r²SCAN gives TaMoCoRh in Pmmm an electronic density of states near the Fermi level (within about 0.4 eV) of 0.827 states/eV per atom.
LDA gives Fe2InS2 in I4/mmm (remark: doubtful: it includes the strain energy of another functional's geometry) a ΔHf of -0.58 eV/atom.
PET-MAD-S 1.6 (machine-learned potential) predicts that FrKAgAuTe2 in P-3m1 (2:2 superlattice) has a VRH shear modulus G of 13.17 GPa, a Young's modulus (Voigt–Reuss–Hill average) of 33.88 GPa, a c11 of 64.51 GPa, a c12 of 32.11 GPa, a c13 of 11.71 GPa and a c33 of 28.04 GPa.
r²SCAN predicts that WIr4 in I4/m has a calculated density of 21.73 g/cm^3, an average nearest-neighbor distance of 2.708 Å, an a of 6.121 Å, a unit-cell parameter c of 3.886 Å and an average distance d_avg from Ir to the 12 nearest atoms of 2.743 Å.
OFR2 gives ordered Ta0.5Nb0.5S2 in P-3m1 (2:2 superlattice) an electronic density of states near the Fermi level (within about 0.4 eV) of 0.673 states/eV per atom.
CHGNet 0.3.0 (machine-learned potential) predicts that zinc blende CdSe in F-43m has a VRH shear modulus G of 13.65 GPa, a Young's modulus (Voigt–Reuss–Hill average) of 37.56 GPa, a c11 of 62.55 GPa, a c12 of 44.00 GPa, a c44 of 17.70 GPa and a νH of 0.375. Experiment gives CdSe (F-43m) a Young's modulus of 53 GPa (film, on GaSb (211)B substrate, nanoindentation). Experiment gives CdSe (P63mc) a shear modulus of 15.29 GPa (polycrystal, 295 K, from pulse-echo speeds of sound) and a Poisson's ratio of 0.38 (polycrystal, 295 K, from pulse-echo speeds of sound).
TPSS predicts that Sr2HgSn in P4/mmm (remark: doubtful: it includes the strain energy of another functional's geometry) has a ΔHf of -0.65 eV/atom.
GGA-PBEsol predicts that Y2CdAg in Fm-3m has a ΔHf of -0.34 eV/atom.
optB88-vdW predicts that Sr2AgHgBi2 in P3m1 (1:1 superlattice) has an electronic density of states near the Fermi level (within about 0.4 eV) of 0.401 states/eV per atom.
optPBE-vdW gives Ti2FeRh in Fm-3m a ΔHf of -0.57 eV/atom.
r²SCAN gives Cr2P in Fm-3m (remark: doubtful) an atomic orbital magnetic moment (most magnetic element) of -0.004 μ_B.
HSE gives MnNiN in P21212 (2 + 2 superlattice) (remark: doubtful) a magnetization M of 0.81 Bohr magnetons per atom.
MACE-MPA-0 (machine-learned potential) predicts that C15 NbCo2 in Fd-3m has a ΔHf of -0.16 eV/atom. In the lab, it shows a formation enthalpy of -13.7 kcal/mol (298 K).
HSE predicts that Hf2Sn in I4/mmm has a ΔHf of -0.36 eV/atom.
r²SCAN+rVV10 predicts that MnWO4 in P2/c (remark: not the ground state) has a hole effective mass mh* harmonically averaged over directions of 1.020 m_0 and a largest atomic spin magnetic moment of 4.262 μ_B. Measurements on it find an ordered moment of 4.6 μB (for Mn, at a low temperature, by neutron powder diffraction, on a polycrystal).
rev-vdW-DF2+SOC predicts that SmOBr in P4/nmm has a largest atomic spin magnetic moment of 4.996 μ_B and a magnitude of the largest atomic orbital magnetic moment of 1.978 μ_B.